First-principles data

## thortveitite (Sc2Si2O7) (space group C2/m), +3% biaxial strain in the (100) plane
mBEEF results
volume per atom: 12.1 Å^3/atom
expt.: unstrained Sc2Si2O7 (C2/m): volume = 11.47 Å³/atom (diffraction)

## Li3NbS4 (space group P-43m)
TPSS results
calculated direct gap Eg,dir: 3.242 eV

## NbRuMo2 (space group F-43m)
mBEEF results
D(E) averaged from about 0.2 eV below to about 0.2 eV above EF: 0.891 states/eV per atom

## LaNi2Al3 (space group P6/mmm)
r2SCAN results
phonon-induced electrical resistivity parallel to the basal plane at 300 K: 30.57 μΩ·cm
phonon-limited electrical resistivity ρc at 300 K: 19.82 μΩ·cm
total EPC strength λ: 0.571
mean free path of electrons at 300 K: 5.329 nm

## CdHgZn2S4 (space group Cm), +0.75% uniaxial strain along [010]
GW (G₀W₀@HSE06) results
calculated bandgap: 2.36 eV

## ordered Cs0.5Na0.5H (space group R3m)
optB88-vdW results
average electron effective mass: 0.44 m0

## Sb2SnSe5 (space group P1)
SevenNet-l3i5+D3(BJ) (machine-learned potential) results
volume per atom: 31.3 Å^3/atom

## ZrCuPdAu (space group Pmmm)
r2SCAN results
volume per atom: 16.6 Å^3/atom

## Cu2CoCrO4 (space group C2/m), ε_biax = +2.4% in the (001) plane, all other strains zero
r2SCAN results
remark: doubtful: the run may have ended in a false, metastable or unconverged electronic or spin state
maximum phonon frequency at Γ (simulation cell): 716.2 cm-1
highest spin magnetic moment among all atomic sites: 2.558 μ_B
energy relative to the unstrained structure: 86.33 meV atom⁻¹
direction-averaged in-plane stress σip (positive for tension): 0.154 GPa

## 15R-ZnS (space group R3m), ε_biax = +1.6% in the (0001) plane, all other strains zero
HSE06 results
calculated bandgap: 3.31 eV
expt.: unstrained ZnS (phase not stated): band gap = 3.54 eV (298 K)

## Ca2OSe (space group I-42d)
PBEsol results
volume per atom: 21.2 Å^3/atom

## Mn3MoCo4 (space group I4/mmm)
PBEsol results
remark: doubtful
D(E) averaged from about 0.4 eV below to about 0.4 eV above EF: 0.924 states/eV per atom
spin polarisation near the Fermi level: -8.06 %
Hill shear modulus: 144.4 GPa
Young's modulus (Voigt–Reuss–Hill average): 360.6 GPa
maximum phonon frequency at Γ (simulation cell): 300.3 cm-1
highest spin magnetic moment among all atomic sites: 2.283 μ_B

## InAlPSb (space group Pmc2_1)
r2SCAN results
mh* (harmonic average over directions): 0.287 m0

## HfB (space group Cmcm)
LDA results
E_f: -0.77 eV per atom
expt.: HfB (phase not stated): formation enthalpy = -47 kcal/mol (298 K)

## B2 NiMn (space group Pm-3m), +4.5% uniaxial strain along [001], other dimensions held
PBEsol results
calculated bandgap: 0.00 eV
expt.: unstrained NiMn (L1_0, P4/mmm): band gap = 0 eV (a metal, no gap)

## Rh3Zn (space group P4/mmm)
PBEsol results
electrical resistivity at 300 K: 10.5 μΩ·cm